First-principles data

formula	space group	case	experiment	functional	result
Sr₂NbO₃N	Immm	-	-	DD-r2SCANH with spin-orbit coupling	theoretical energy band gap 1.49 eV
Si₂O₃F₂	Cc	-	-	HSE06	theoretical energy band gap 8.08 eV
Na₂TiS₃	C2/m	-	-	HSE06	theoretical minimum direct energy gap 2.25 eV
HfTi₂Sb	P4₂/mmc	-	-	r2SCAN	ρ_calc 8.54 g/cm3; decomposition energy ΔEd (compound minus competing phases) 101 meV atom⁻¹; E_coh per atom 4.92 eV per atom; DOS at the Fermi level 0.84 per eV per atom
Ba3HgTe2F4	I-4m2	-	-	HSE06 with spin-orbit coupling	overall uniaxial spin fraction at the conduction band minimum in HSE06 50 %; Eg^dir − Eg (HSE06+SOC) 0.00 eV; valley splitting at the valence band maximum (HSE06) 0.000 meV
AcAgBi2	P4/nmm	-	-	r2SCAN+rVV10, from the Fermi surface	directionally averaged Drude plasma energy 4.63 eV
Cu₂Ta₃S₆	Cmcm	-	-	optB86b-vdW	E_f -0.96 eV per atom
Ca₃MgHg₄	Im3̄m	-	-	r2SCAN	α_sol (flat surface) 21 %; plasmonic quality factor −ε1/ε2 at 555 nm 1.41; reflectivity R(λ = 555 nm) 73 %; visible light transmittance of a film 10 nm thick 41 %; reflectance difference between polarizations at 555 nm 0 points; second-highest principal plasma energy divided by the highest 1
Li₈HfO₆	R3̄	-	-	a calculation of effective masses (r2SCAN on HSE06's structure, without spin-orbit coupling)	⟨mh*⟩ 2.72 m0; m*_DOS,e 7.27 m0; electron effective mass in the lightest direction 1.65 m0; m*e along the heaviest axis 4.95 m0; energy separation to the next conduction band at the CBM 0.32 eV; density of states effective mass of holes mdh 3.85 m0
NbSeI	F-43m	-	-	r2SCAN	m*_DOS,e 3.29 m0; electron effective mass in the lightest direction 3.05 m0; m*e along the heaviest axis 3.05 m0; energy separation to the next conduction band at the CBM 0.34 eV; density of states effective mass of holes mdh 12.32 m0; lowest hole effective mass in any crystal direction 13.25 m0
ReSnAs	C2/m	-	-	r2SCAN+rVV10	ρ_calc 11.67 g/cm3; decomposition energy ΔEd (compound minus competing phases) 110 meV atom⁻¹; E_coh per atom 4.83 eV per atom; DOS at the Fermi level 0.05 per eV per atom
Cs2TeSe4	Cmcm	-	-	r2SCAN+rVV10	ρ_calc 4.82 g/cm3; decomposition energy ΔEd (compound minus competing phases) -14 meV atom⁻¹; E_coh per atom 2.90 eV per atom
AlGeSe₃	P3̄1m	temperature: 300	-	Boltzmann equation in PET-MAD, on a structure that the potential relaxed and DFT didn't	direction-averaged lattice thermal conductivity at 300 K from the phonon BTE with a machine-learning interatomic potential 5.74 W/(m·K); isotropic average of κl at 300 K in the absence of isotopic disorder (MLFF-based Boltzmann transport calculation) 5.83 W/(m·K); average phonon linewidth as a percentage of frequency at 300 K from a BTE calculation with a machine learning potential (MLP) 2.4 %; off-diagonal share of the lattice thermal conductivity at 300 K in an MLIP-based BTE calculation 3 %; 4ph share of the total scattering rate of heat-carrying phonons at 300 K (phonon BTE with an ML potential) 3 %; MFP below which phonons contribute 50% of κ_lat at 300 K (ML potential, BTE) 61.9 nm
chalcopyrite cadmium germanium diarsenide	-	temperature: 300, grain: 50	thermal conductivity = 4.8 W/(m K) (chalcopyrite, 300 K)	Boltzmann equation in PET-MAD (on a structure that the potential relaxed and DFT didn't)	direction-averaged lattice thermal conductivity at 300 K from the phonon BTE with a machine-learning interatomic potential 8.20 W/(m·K); maximum directional lattice thermal conductivity κ_lat at T = 300 K (BTE with MLIP force constants) 8.30 W/(m·K); LTC in the most thermally resistive direction at 300 K from the phonon Boltzmann equation with MLIP force constants 8.10 W/(m·K); MLIP-based Boltzmann-transport lattice thermal conductivity anisotropy (highest/lowest direction) at 300 K 1.03; isotropic average of κl at 300 K in the absence of isotopic disorder (MLFF-based Boltzmann transport calculation) 8.30 W/(m·K); average phonon linewidth as a percentage of frequency at 300 K from a BTE calculation with a machine learning potential (MLP) 1.2 %
alpha-TeO2	P41212	-	volume = 14.66 Å³/atom (diffraction)	HSE06	volume 15.4 Å³/atom
Nb₅B₃C	Amm2	-	-	r2SCAN	volume 12.4 Å³/atom
ThMn2SiC	Cmcm	-	-	r2SCAN	volume 15.7 Å³/atom
Cs₂SnTe₅	I4/mcm	temperature: 300	-	Boltzmann equation in r2SCAN	average κL at 300 K (BTE, r2SCAN) 0.44 W/(m·K)
Zr₂PNI₂	P2₁/m	-	-	r2SCAN+D4	theoretical energy band gap 0.81 eV
B1 lanthanum monotelluride	-	-	-	r2SCAN	minimum over directions of the r2SCAN phonon-limited resistivity ρ at 300 K 29.60 μΩ-cm; r2SCAN electrical resistivity anisotropy ratio (max/min) 1; r2SCAN electron-phonon resistivity at 77 K in the Ziman approximation 6.51 μΩ-cm; temperature coefficient of the phonon-limited resistivity at 300 K in r2SCAN 0.34 % per K; Drude relaxation time at 300 K (r2SCAN) 6.8 fs; ħω_p (r²SCAN) 4.94 eV
MgRuSb	P4/nmm	-	-	r2SCAN, Reuss's bound at 300 K	r2SCAN Reuss-averaged bulk modulus at 300 K 92.2 GPa
ZnCN2	I-42d	-	-	r2SCAN+rVV10	piezoelectric d coefficient for hydrostatic loading 0.0 pC/N; maximum shear piezoelectric coefficient 15.8 pC/N; maximum thickness-shear electromechanical coupling coefficient k² 4.3 %
Tl₅Te₃	I4/mcm	-	-	r2SCAN+rVV10	transport spin polarization (negative if minority spins dominate) 0.0 %; root mean square Fermi velocity 4.65 10⁵ m/s; ħω_p (minimum over directions) 1.88 eV; resistivity–MFP product 47.2 10⁻¹⁶ Ω m²; (ρλ)_min (best transport axis) 33.5 10⁻¹⁶ Ω m²; ρλ along the worst axis 59.3 10⁻¹⁶ Ω m²
Nb4NiSi	P4/mcc	-	band gap = 0 eV (a metal, no gap)	r2SCAN	theoretical energy band gap 0.00 eV
Hg₂P₂Se₆	P1̄	-	-	r2SCAN	CBM effective mass 0.27 m0
Au₄Zn₃Al₅	P4̄2m	-	-	r2SCAN	E_f -0.35 eV per atom
BaCrSe2	Cmcm	-	-	r2SCAN	largest principal effective mass of holes 5.66 m0; splitting between the top two valence bands at the VBM 0.06 eV; minimum energy separation to the next conduction band for states near the CBM 0.23 eV; minimum energy spacing between the highest and second-highest valence bands near the band edge 0.00 eV
RuRh3As12	R-3	-	-	r2SCAN	E_f -0.44 eV per atom
NaSrAs	Pnma	-	-	a calculation of effective masses (r2SCAN on HSE06+D3's structure, without spin-orbit coupling)	lowest hole effective mass in any crystal direction 0.41 m0; largest principal effective mass of holes 2.54 m0; splitting between the top two valence bands at the VBM 0.03 eV; minimum energy separation to the next conduction band for states near the CBM 0.00 eV; minimum energy spacing between the highest and second-highest valence bands near the band edge 0.00 eV; larger of the average electron and hole effective masses in r2SCAN 0.79 m0
CaZnGaN	P4/nmm	-	-	the learned potential PET-MAD, at its own relaxed structure and not DFT's	equilibrium volume predicted by a machine-learned interatomic potential 16.35 Å³/atom; ML-potential energy of formation for structures optimised with the same potential -0.574 eV per atom; machine-learned force field energy above the hull of competing phases at MLFF-optimised geometries 93 meV atom⁻¹
TiMo₂	I4/mmm	-	-	isotropic Eliashberg theory in PBEsol	isotropic Migdal–Eliashberg critical temperature 0.0 K
LaBiAl2O6	R3	-	-	HSE06	E_f -2.75 eV per atom